DFT results

Formula, Symmetry, System, Method, Mean atomic volume [Å³/atom], observed
Re3O4, R-3m, at 6 GPa, MACE-MPA-0 (machine-learned potential), 10.2, -
PbSnCdS3, I4mm, -, DFT (PBEsol), 23.4, -
Li2GeO3, Cmc21, ε_biax = +1% in the (010) plane, rigid-ion Morse (force field), 11.1, unstrained Li2GeO3 (Cmc21): volume 10.66 Å³/atom (diffraction)
RbNbO3, Pm-3m, -, MACE-MPA-0 (machine-learned potential), 13.8, RbNbO3 (P-1): volume 17.24 Å³/atom (diffraction)
NaAgCl2, P-3m1, -, DFT (PBEsol), 21.0, -
TiSO5, Pnma, +1% strain applied along the [010] axis, DFT (PBEsol), 13.8, "unstrained TiSO5 (Pnma): volume 12.95 Å³/atom (298 K, diffraction)"
PtSeTe, P3m1, -, r²SCAN+rVV10, 22.7, -
SrHgCl3, R3c, -, r2SCAN meta-GGA, 31.4, -
SC16 GaAs, Pa-3, -, DFT (PBEsol), 20.8, GaAs (F-43m): volume 22.59 Å³/atom (diffraction)
BC8 Si, -, under 1.5 GPa pressure, WC, 17.8, Si (Ia-3) at ambient pressure: volume 18.26 Å³/atom (diffraction)
AgAl3, P-6m2, -, PET-MAD-S 1.6 (machine-learned potential), 16.3, -
C14 Laves phase TiFe2, P63/mmc, -, DFT (PBEsol), 11.9, volume 13.00 Å³/atom (diffraction)
Mo3Ag, P2/m, +1.5% strain applied along the [100] axis, RPBE, 16.5, -
AgLiCl2, R-3m, +1% strain applied along the [0001] axis, PBE+D3, 19.3, -
Cs4BiTaF12, P-3m1, -, DFT (PBE), 23.7, -
ordered In0.25Ga0.75Se, P3m1, -, PBE+D3(BJ), 25.5, -